Within the study of a defect (r2SCAN+rVV10, along one configuration coordinate), gold incorporated on the mercury sublattice in tetragonal SnHgK2S4 (I-42m, #121) is found to have an acceptor emission bandwidth at RT of 0.47 eV and a defect electron-phonon coupling strength (Huang-Rhys S) of 34.9.
orthorhombic Zn2Ni20MoB6 (Imm2, #44) was studied in r2SCAN meta-GGA, where its atomic volume equals 9.8 Å³ per atom.
tetragonal InCdBaLiSe4 (I-4, #82) was studied in r2SCAN meta-GGA, where its r2SCAN-calculated ε_inf equals 5.76.
Within r2SCAN meta-GGA, the (310) face of tetragonal SnFe2Sc (I4/mmm, #139) is found to have a work function of 3.22 eV.
Within r2SCAN meta-GGA, cubic Ru2ZrSc (Fm-3m, #225) is found to have an atomic volume of 16.8 Å³ per atom.
Within the study of adsorption in HSE06+D4 (starting from r2SCAN's structures), the (0001) face of rhombohedral Zn9Ir2Ru (R-3m, #166) is found to have a HSE06-D4 adsorption energy of CH3 of 0.54 eV.
Within HSEsol, cubic ordered Mg0.75Zn0.25Se (P-43m, #215) is found to have a formation energy per atom of -1.26 eV/atom.
Within r2SCAN meta-GGA, trigonal Si3AsH6 (P-3, #147) is found to have a formation energy per atom of 0.01 eV/atom.
In experiments on CaSe (Fm-3m), the density is 3.82 g/cm³ and the cohesive energy is 191 kcal/mol (298 K). Within r2SCAN+rVV10, rock-salt calcium selenide (Fm-3m, #225) is found to have a calculated density of 3.84 g/cm^3, an energy above the convex hull of competing phases of -394 meV/atom and an atomization energy per atom of 4.79 eV/atom.
rhombohedral Ir8Pb3Sr9O36 (R3, #146) was studied in r2SCAN meta-GGA, where its largest local moment equals 0.95 μ_B and its μ_0M equals 0.00 T.
rhombohedral Ca4N2Cl (R-3m, #166) was studied in r2SCAN meta-GGA, where its atomic volume equals 21.2 Å³ per atom.
orthorhombic Nb40Cs2Sb11Te4I2 (Imm2, #44) was studied in r2SCAN+rVV10, where its magnetization M equals 0.00 μB/atom.
The (012) surface of ZnIn2TiO6 (Pmmn) was studied in r2SCAN meta-GGA, where its surface energy per unit area equals 1.07 J m⁻².
Within r2SCAN meta-GGA, LiCu5Pt6O12 (P2/m) is found to have an atomic volume of 11.7 Å³ per atom.
tetragonal HfLa2N3 (P4/nmm, #129) was studied in r2SCAN meta-GGA, where its formation energy per atom equals -1.64 eV/atom.
Within HSE06 hybrid DFT, triclinic Os2Rb2O9 (P-1, #2) is found to have a theoretical min. direct gap of 2.73 eV.
The (10-10) face of rhombohedral Bi4Ca12K3Se3Br9 (R32, #155) was studied in r2SCAN meta-GGA, where its surface energy per unit area equals 0.44 J m⁻².
trigonal CuAg7F4 (P3m1, #156) was studied in a learned potential, on a structure that the potential relaxed and DFT didn't, where its V_MLIP (MLIP-relaxed geometry, not DFT-relaxed) equals 14.00 Å³ per atom, its ΔE_f with both energy and relaxation from an ML potential instead of DFT equals -0.712 eV/atom and its machine-learned force field energy above the hull of competing phases (MLFF-optimised geometry, not optimised by DFT) equals 112 meV/atom.
hexagonal TaSnS2 (P6_3/mmc, #194) was studied in r2SCAN+rVV10, where its bulk modulus K equals 84 GPa.
Measurements on GeS (Pnma) find a volume of 20.48 Å³/atom (diffraction). Within r2SCAN+rVV10, tetragonal germanium monosulfide (P4_2/n, #86) is found to have an atomic volume of 21.9 Å³ per atom.
orthorhombic SbC2N2F5 (Cmcm, #63) was studied in HSE06 hybrid DFT, where its theoretical band gap equals 6.28 eV.
When Cu2GeSe3 (Cc) is measured, the volume is 21.48 Å³/atom (293 K, diffraction). orthorhombic copper germanium selenide was studied in r2SCAN meta-GGA, where its atomic volume equals 21.6 Å³ per atom.
rhombohedral Sn2Bi2Te3 (R-3m, #166) was studied in r2SCAN+rVV10, where its formation energy per atom equals -0.17 eV/atom.
tetragonal Zn3SrTe4 (I-42m, #121) was studied in r2SCAN meta-GGA, where its magnetization M equals 0.00 μB/atom.